In2Sc5N7 [C2/m], C2/m order with 38% unlike pairs by GGA-PBE -> computed E_g^dir 1.244 eV
PtBrCl [Cc] by r2SCAN meta-GGA -> computed VBM–CBM gap 1.02 eV
Fe2CoNi [R-3m] by EAM (force field) -> C44 42.33 GPa, ν_H 0.355, v_L (polycrystal) 4.999 km/s, polycrystalline transverse sound velocity 2.367 km/s, Debye temperature from elastic wave velocities 353.8 K
AlScLu2O6 [P4/mmm], on the lattice of La2ScAlO6 by GGA-PBE -> mean NN distance 2.081 Å, ⟨d⟩ from the Lu site to its 12 NNs 2.794 Å
ordered In0.5Ga0.25Al0.25P [Cm] by GW (G₀W₀@PBEsol) -> computed E_g^dir 1.934 eV
PbCo4Fe2Si [R-3m], -1% biaxial strain in the (0001) plane by GGA-PBE -> length of lattice vector a 4.000 Å, c lattice constant 21.88 Å, calculated density 9.578 g/cm³, mean NN distance 2.385 Å, shortest Si nearest-neighbour distance 2.269 Å, largest Si–ligand distance in the first coordination shell 2.422 Å
GaCuSTe [R3m], -2% uniaxial strain along [0001] by GGA-PBEsol -> length of lattice vector a 3.986 Å, c lattice constant 19.20 Å, calculated density 5.525 g/cm³, mean NN distance 2.337 Å, largest S–ligand distance in the first coordination shell 2.321 Å, average transverse strain 0.429 %
Ge2Sc2S2Te3 [Cm] by r2SCAN meta-GGA -> shortest Sc nearest-neighbour distance 2.516 Å, largest Sc–ligand distance in the first coordination shell 3.009 Å
ordered In0.25Al0.75N [P3m1] by r2SCAN meta-GGA -> volume 11.6 Å³/atom
PtSi [Fm-3m] by GGA-PBE -> volume 16.1 Å³/atom [experiment: PtSi (Pnma): volume = 14.79 Å³/atom (diffraction)]
CoLi3B3O7 [P-1] by PBE+U -> length of lattice vector a 3.285 Å, unit-cell parameter b 8.759 Å, c lattice constant 9.651 Å
Ba3Ti2SnO9 [Cmmm] by rigid-ion Morse (force field) -> volume 13.2 Å³/atom
CdNiCs6O2 [P-6m2], -1.5% biaxial strain in the (10-10) plane by GGA-PBE (remark: doubtful: the cells may be in different spin or electronic states, so their differences needn't come from the stated change) -> largest atomic spin magnetic moment 0.818 μB, E(ε) − E(0) -2.915 meV per atom
Sn2GeSe6 [C2/m], -2.4% biaxial strain in the (001) plane by PBE+D3(BJ) -> largest Ge–ligand distance in the first coordination shell 2.609 Å, strain along the (001) plane normal 1.897 %
SnGe [R-3m] by PBE+rVV10L -> computed VBM–CBM gap 0.00 eV
hexagonal close-packed Ta by GGA-PBEsol -> DOS within ~0.2 eV of E_F 1.253 states/eV per atom, mean Fermi velocity ⟨v_F⟩ 5.053 10⁵ m/s, energy relative to bcc 295.0 meV per atom